First-principles data

* Sb₂SeTe₂, two-dimensional structure, biaxially strained in plane by +1%: HSE06@PBE calculated bandgap 1.11 eV
* CoRuSi₂ (space group #123), under 9 GPa pressure: PBEsol calculated bandgap 0.00 eV
* NbTaAs₂ (space group #6): HSE06 calculated bandgap 0.00 eV
* MgLa2TiO6 (space group P21/c), +0.8% uniaxial strain along [100]: LDA calculated bandgap 3.26 eV
* Hf3ZrO8 (space group P-42m), +1% biaxial strain in the (001) plane: PBE calculated bandgap 4.23 eV
* montroydite (mercury monoxide) (space group #62): r2SCAN+D3(BJ) calculated bandgap 1.37 eV [measured: band gap 2.19 eV (powder, photoconductivity)]
* SiSn (space group #44), (001) plane strained biaxially by +1.2%: HSE06 calculated bandgap 0.18 eV
* HgCdSe₂ (space group #156): r2SCAN (remark: doubtful: the gap is so narrow that the bands may be crossed or inverted) calculated bandgap 0.14 eV
* PbGeCSe (space group #156): PBE calculated bandgap 0.00 eV
* CdCaF₄ (space group #123), (100) plane strained biaxially by +1.6%: HSE06 calculated bandgap 6.09 eV
* HgNiCl4, sheet: HSE06 calculated bandgap 3.82 eV
* HfZrV2Si2Ge2 (space group Pmm2), -2.25% uniaxial strain along [001], other dimensions held: PBEsol calculated bandgap 0.00 eV
* GaIn₂ScN₄ (space group #8), with the lattice vectors of AlIn₂GaN₄: LDA calculated bandgap 1.02 eV
* M'-lutetium orthotantalate (space group #13): PBE0@PBE calculated bandgap 6.76 eV
* ZrHfI₄Cl₄ (space group #3), with the lattice vectors of HfZrBr₄Cl₄: PBE0 calculated bandgap 3.07 eV
* InGaS2 (space group P-6m2), on the lattice of InGaSe2: LDA+SOC calculated bandgap 0.30 eV
* β-cristobalite silicon(IV) oxide (space group #122), +1.5% biaxial (001) strain at constant perpendicular cell length: LDA calculated bandgap 5.72 eV [measured: unstrained SiO2 (quartz, P3121): band gap 9.0 eV (approximate)]
* ZrSSe, two-dimensional structure: HSEsol calculated bandgap 1.30 eV
* molybdenum(IV) selenide, two-dimensional structure: HSE06@PBE calculated bandgap 1.98 eV
* AgLiF₄ (space group #14), +4.5% [100] uniaxial strain: PBE0@PBE calculated bandgap 4.53 eV
* Sn₃Mg₅Na₂ (space group #139), +2.25% biaxial (001) strain at constant perpendicular cell length: PBEsol calculated bandgap 0.00 eV
* rock-salt hafnium(III) nitride: optB86b-vdW calculated bandgap 0.00 eV [measured: band gap 0 eV (a metal, no gap)]
* HgZnMg₂STe₃ (space group #25): r2SCAN calculated bandgap 1.03 eV
* InYBa₂Se₅ (space group #36), (001) plane strained biaxially by +1.5%: PBE0@PBE calculated bandgap 2.62 eV [measured: unstrained InYBa2Se5 (Cmc21): band gap 2.31 eV (powder, diffuse reflectance)]
* barium dioxide (space group #141): PBE calculated bandgap 0.00 eV
* GaAlIn₄Se₃S₃ (space group #8), (001) plane strained biaxially by +1%: HSE06@PBE calculated bandgap 1.82 eV
* GaAlCu₂O₄ (space group #164): rSCAN calculated bandgap 1.70 eV [measured: CuAl0.5Ga0.5O2 (alloy, R-3m): band gap 2.84 eV (optical absorption)]
* cubic cadmium difluoride, with the lattice vectors of CaF₂: GW (G0W0@PBE) calculated bandgap 5.09 eV [measured: unstrained CdF2 (Fm-3m): band gap 8.0 eV (approximate)]
* Cd₂AsI (space group #160): HSE06 calculated bandgap 0.55 eV
* BST 50/50 (space group #123): AM05 calculated bandgap 1.76 eV [measured: Ba0.5Sr0.5TiO3 (alloy, Pm-3m): optical gap 3.2 eV (film, spin-coated at 8000 rpm on Si, annealed at 850 C, Tauc plot from reflectance)]
* ZrSnBa₂O₆ (space group #123): HSE06@PBE calculated bandgap 3.97 eV [measured: BaZr0.5Sn0.5O3 (alloy, Pm-3m): band gap 4.2 eV (UV-vis diffuse reflectance at room temperature)]
* AlW (space group #166): LDA calculated bandgap 0.00 eV